Calculated properties

hexagonal BN (boron nitride) in P6̄m2, hexagonal, neutral N vacancy defect (Vac(N)) (site 2 of 2), simulation box of 36 atoms by HSE06@PBE -> calculated maximum gap around the Fermi energy 3.448 eV, calculated electronic gap between occupied and empty levels 0.808 eV, M_tot per cell 1 μ_B, maximum local spin moment 0.043 μ_B; vs experiment: undoped BN (P-6m2): optical gap 6.04 eV (deep-UV cryogenic micro-photoluminescence of the exciton)
trigonal Si₆C₅Ge in P31m, trigonal, Pb on the Si site (Pb(Si)) (site 3 of 3), site fraction 1/18 by r2SCAN meta-GGA -> a-axis length 5.623 angstrom, lattice parameter c 5.306 angstrom, ⟨d_NN⟩ (dopant site, 3-fold coordination) 2.262 angstrom, volume change per atom 3.001 %
PbCdSSe in R3m, (11-20) surface, 4.0 Å film by HSE06@PBE -> ionisation energy 5.6 eV
trigonal HfTa₂C₃ in P3̄m1, trigonal, W on the Ta site (W(Ta)), site fraction 1/8 by PET-OMat-S (machine-learned potential) -> substitution energy 1.7 eV
monoclinic CaMgCl₄ in C2/m, monoclinic by PET-MAD-S 1.6+D3(BJ) (machine-learned potential) -> arithmetic mean of the Voigt and Reuss shear moduli 12.93 GPa, Young's modulus E in the Hill approximation 32.47 GPa, energy of mixing ΔE_mix (reference states: MgCl₂ and CaCl₂, both in space group P3̄m1) 19.52 meV per atom, Poisson's ratio (Voigt–Reuss–Hill average) 0.256
tetragonal WGeSi in I4mm, tetragonal by DFT (PBEsol) -> elastic stiffness constant C13 105.9 GPa, elastic stiffness constant C33 464.8 GPa, elastic stiffness constant C44 180.1 GPa
PbCdI4 in R-3m by r2SCAN meta-GGA -> calculated maximum gap around the Fermi energy 2.264 eV, calculated electronic gap between occupied and empty levels 2.264 eV
1T-tantalum disulphide in P3̄m1, trigonal, isolated sheet, 3-layer stack by r2SCAN+D3(BJ) -> density of electronic states g(E) within roughly 0.2 eV on either side of the Fermi level 0.517 states/eV per atom